Computed values

- ZrO2 (P42/nmc): PET-OMAD-S+D3(BJ) (machine-learned potential) volume 11 Å³ per atom; vs lab value: volume 11.13 Å³/atom (diffraction)
- AlBNSb (P3m1, trigonal): LAK electronic DOS in a window of about ±0.2 eV centered on the Fermi energy 0.069 states/eV per atom
- LiZn₂InTe₄ (I4̄2m, tetragonal), at 0.5 GPa: DFT (r2SCAN) theoretical smallest direct gap 1.845 eV
- wurtzite CdTe (P6₃mc, hexagonal): DFT (PBE) bulk modulus B_0 35 GPa; vs lab value: CdTe (zincblende, F-43m): bulk modulus 42 GPa (powder, high-pressure XRD)
- BiSb₃Se₃Te₃ (R3m, rhombohedral): hybrid DFT (HSE06) (remark: doubtful: the step to a band edge, which was taken from another method's bands, may not hold here) theoretical smallest direct gap 0.292 eV
- ordered V₅Sn₁.₅Si₁.₅ (P6̄2m, hexagonal), -3.6% biaxial strain in the (10-10) plane, other dimensions held: DFT (r2SCAN) electronic DOS in a window of about ±0.4 eV centered on the Fermi energy 0.715 states/eV per atom, avg. in-plane stress (+ = tension) -15.88 GPa
- ordered AlP₀.₅As₀.₅ (R3m, rhombohedral): HSE06+D3(BJ) theoretical VBM–CBM gap 2.1 eV
- 1T-TiTe2 (P-3m1), +3% biaxial strain in the (0001) plane: PBE+D3(BJ) volume 26 Å³ per atom; vs lab value: unstrained TiTe2 (P-3m1): volume 26.76 Å³/atom (diffraction)
- SrGa₂ (P6/mmm, hexagonal), -3% uniaxial strain along [1-100]: optB88-vdW (remark: without LO-TO splitting) highest phonon wavenumber at q = 0 (without LO–TO splitting) 240 cm^-1
- CaCd₂S₃ (Cmmm, orthorhombic), on the lattice of SrCd2S3: DFT-LDA electronic DOS in a window of about ±0.2 eV centered on the Fermi energy 0.198 states/eV per atom
- CuO (P4₂/mmc, tetragonal), at 6 GPa: DFT (PBE) volume 11 Å³ per atom; vs lab value: CuO (C2/c) at ambient pressure: volume 10.13 Å³/atom (diffraction)
- Nb (Im-3m): DFT (PBEsol) bulk modulus B_0 185 GPa; vs lab value: bulk modulus 170.2 GPa (bcc)
- Cd₃Pb (R3̄m, rhombohedral): DFT (PBE) (remark: doubtful) average nearest-neighbor distance 3.135 Å, lattice parameter a 3.420 Å, lattice constant c 30.27 Å
- TaW₄Mo₃ (Cmmm, orthorhombic), +2% uniaxial strain along [010]: SCAN electronic DOS in a window of about ±0.2 eV centered on the Fermi energy 0.429 states/eV per atom
- TaWN₂ (Pmm2, orthorhombic): DFT (PBEsol) electronic DOS in a window of about ±0.2 eV centered on the Fermi energy 0.399 states/eV per atom, mean magnitude of the group velocity on the Fermi surface 5.077 10⁵ m/s
- TiSiO₄ (C2, monoclinic): DFT (PBEsol) shortest Ti–X distance (X in the first shell) 1.798 Å, longest Ti bond length in the first coordination shell 1.803 Å
- colquiriite-type LiCaCrF₆, spins alternating (0001) planes: DFT (PBEsol) volume 12 Å³ per atom
- SrTiN₂ (P4/nmm, tetragonal), at 10 GPa: DFT (r2SCAN) directional harmonic mean hole mass ⟨1/m_h*⟩⁻¹ 0.396 m0
- ordered K₁.₅Na₀.₅TeO₄ (P3̄m1, trigonal): DFT (PBEsol) (remark: without LO-TO splitting) highest phonon wavenumber at q = 0 (without LO–TO splitting) 818 cm^-1
- NaScZn₄As₄ (P2/m, monoclinic): DFT (PBEsol) (remark: without LO-TO splitting) highest phonon wavenumber at q = 0 (without LO–TO splitting) 232 cm^-1
- Nb₈C₅N (Cmmm, orthorhombic), -1% biaxial strain in the (010) plane: DFT-LDA volume 12 Å³ per atom
- TaSi₄Ge₅ (I4̄m2, tetragonal): DFT (PBEsol) volume 22 Å³ per atom
- LuZrPtAu₃ (Cm, monoclinic), at 8 GPa: DFT (PBE) electronic density of states at the Fermi level N(E_F) 0.353 states/eV per atom
- Tb₃Al (Pm3̄m, cubic): rSCAN electronic DOS in a window of about ±0.2 eV centered on the Fermi energy 0.786 states/eV per atom, mean magnitude of the group velocity on the Fermi surface 2.250 10⁵ m/s, DOS spin polarization near E_F 7.24 %, maximum local spin moment 6.093 μB